Calculated properties

1. TaPd [P4/nmm]: vdW-DF3-opt1 (remark: without LO-TO splitting) maximum zone-center phonon frequency (no LO-TO splitting) 194 cm⁻¹
2. ZrTiS₆ [Pm], under +5.4% shear between [010] and [001]: HSE06+D3(BJ) (remark: without LO-TO splitting) maximum zone-center phonon frequency (no LO-TO splitting) 591 cm⁻¹
3. ε-Ti₂N [P4₂/mnm]: SevenNet-0 (machine-learned potential) (remark: without LO-TO splitting) maximum zone-center phonon frequency (no LO-TO splitting) 519 cm⁻¹
4. Pt₈Ag [I4/mmm], constrained to the Pt₈Cu lattice: GFN1-xTB (tight binding) (remark: without LO-TO splitting) maximum zone-center phonon frequency (no LO-TO splitting) 167 cm⁻¹
5. Ta₂Co [I4/mcm]: PET-OMAD-S (machine-learned potential) (remark: without LO-TO splitting) maximum zone-center phonon frequency (no LO-TO splitting) 289 cm⁻¹
6. InTaO₄ [Cmmm]: r2SCAN+D3(BJ)-ATM (remark: without LO-TO splitting) maximum zone-center phonon frequency (no LO-TO splitting) 817 cm⁻¹; vs expt.: InTaO4 (P2/c): highest zone-centre phonon = 829 cm⁻¹ (powder, Raman scattering)
7. Cu₂SnS₂Se [Imm2]: PET-OMAD-S (machine-learned potential) (remark: without LO-TO splitting) maximum zone-center phonon frequency (no LO-TO splitting) 330 cm⁻¹
8. SbGa₂Al₂N₅ [R3m]: SevenNet-l3i5 (machine-learned potential) (remark: without LO-TO splitting) maximum zone-center phonon frequency (no LO-TO splitting) 740 cm⁻¹
9. W₂Pt [I4/mcm], constrained to the W₂Co lattice: MACE-MPA-0 (machine-learned potential) (remark: without LO-TO splitting) maximum zone-center phonon frequency (no LO-TO splitting) 374 cm⁻¹
10. hexagonal diamond Si: HSE06 (remark: without LO-TO splitting) maximum zone-center phonon frequency (no LO-TO splitting) 523 cm⁻¹; vs expt.: highest zone-centre phonon = 516 cm⁻¹ (4-layer polytype, powder, Raman at room temperature)
11. NbP₂ [C2/m], +3.6% [010] uniaxial strain: GGA-PBEsol (remark: without LO-TO splitting) maximum zone-center phonon frequency (no LO-TO splitting) 446 cm⁻¹
12. Ti₄MoV₃C₄ [R3m]: PET-OMAD-S (machine-learned potential) (remark: without LO-TO splitting) maximum zone-center phonon frequency (no LO-TO splitting) 732 cm⁻¹